{"formula": "Tl₃In₂Cl₂Br₃", "sg": "#8", "case": "(001)-plane biaxial strain: -2.4%", "xc": "CHGNet 0.3.0 (machine-learned potential)", "remark": "without LO-TO splitting", "highest Γ-point phonon frequency [1/cm]": 109}
{"formula": "YSI", "sg": "Pmmn", "xc": "optB88-vdW", "remark": "without LO-TO splitting", "highest Γ-point phonon frequency [1/cm]": 307}
{"formula": "Be₃Zn₅S₈", "sg": "#156", "xc": "PET-OMat-S (machine-learned potential)", "remark": "without LO-TO splitting", "highest Γ-point phonon frequency [1/cm]": 601}
{"formula": "NiPt₄Al₅", "sg": "#123", "xc": "PET-OMat-S (machine-learned potential)", "remark": "without LO-TO splitting", "highest Γ-point phonon frequency [1/cm]": 357}
{"formula": "MgTaF₆", "sg": "#225", "xc": "PET-OMat-S (machine-learned potential)", "remark": "without LO-TO splitting", "highest Γ-point phonon frequency [1/cm]": 660}
{"formula": "barium metatitanate", "sg": "#38", "xc": "r2SCAN meta-GGA", "remark": "without LO-TO splitting", "highest Γ-point phonon frequency [1/cm]": 545, "expt.": "highest zone-centre phonon 532 cm⁻¹ (Raman scattering)"}
{"formula": "ScInN₂", "sg": "#59", "case": "-1% axial strain in the [001] direction", "xc": "r2SCAN meta-GGA", "remark": "without LO-TO splitting", "highest Γ-point phonon frequency [1/cm]": 592}
{"formula": "Ti₅Pd", "sg": "#65", "case": "+1% axial strain in the [100] direction", "xc": "r2SCAN meta-GGA", "remark": "without LO-TO splitting", "highest Γ-point phonon frequency [1/cm]": 272}
{"formula": "zircon scandium orthovanadate", "xc": "PET-OMAD-S (machine-learned potential)", "remark": "without LO-TO splitting", "highest Γ-point phonon frequency [1/cm]": 912, "expt.": "highest zone-centre phonon 914.2 cm⁻¹ (powder, Raman)"}
{"formula": "GaBrI2", "sg": "C2/m", "xc": "r²SCAN+D3(BJ)", "remark": "without LO-TO splitting", "highest Γ-point phonon frequency [1/cm]": 278}
{"formula": "AgSO4", "sg": "P-1", "case": "+3% biaxial strain in the (010) plane, other dimensions held", "xc": "PET-OMAD-S (machine-learned potential)", "remark": "without LO-TO splitting", "highest Γ-point phonon frequency [1/cm]": 1067, "expt.": "unstrained AgSO4 (beta, monoclinic CuSO4-related, P21/c): highest zone-centre phonon 1184 cm⁻¹ (powder, Raman spectroscopy)"}
{"formula": "K₂YO₆I", "sg": "#225", "case": "(001)-plane biaxial strain: +1%", "xc": "rVV10", "remark": "without LO-TO splitting", "highest Γ-point phonon frequency [1/cm]": 729}
{"formula": "GaAl2NP2", "sg": "P3m1", "case": "-1% biaxial strain in the (0001) plane", "xc": "r2SCAN meta-GGA", "remark": "without LO-TO splitting", "highest Γ-point phonon frequency [1/cm]": 601}
{"formula": "Li2ZnSiS4", "sg": "I-42m", "xc": "r2SCAN meta-GGA", "remark": "without LO-TO splitting", "highest Γ-point phonon frequency [1/cm]": 532}
{"formula": "CrSi2", "sg": "Fddd", "case": "+3% biaxial strain in the (001) plane", "xc": "DFT (PBEsol)", "remark": "without LO-TO splitting", "highest Γ-point phonon frequency [1/cm]": 506, "expt.": "CrSi2 (P6222): highest zone-centre phonon 456 cm⁻¹ (the highest Raman-active mode, at 295 K, by Raman spectroscopy, on a single crystal)"}
{"formula": "Sc₄HfTaCo₆", "sg": "#139", "xc": "SevenNet-0 (machine-learned potential)", "remark": "without LO-TO splitting", "highest Γ-point phonon frequency [1/cm]": 205}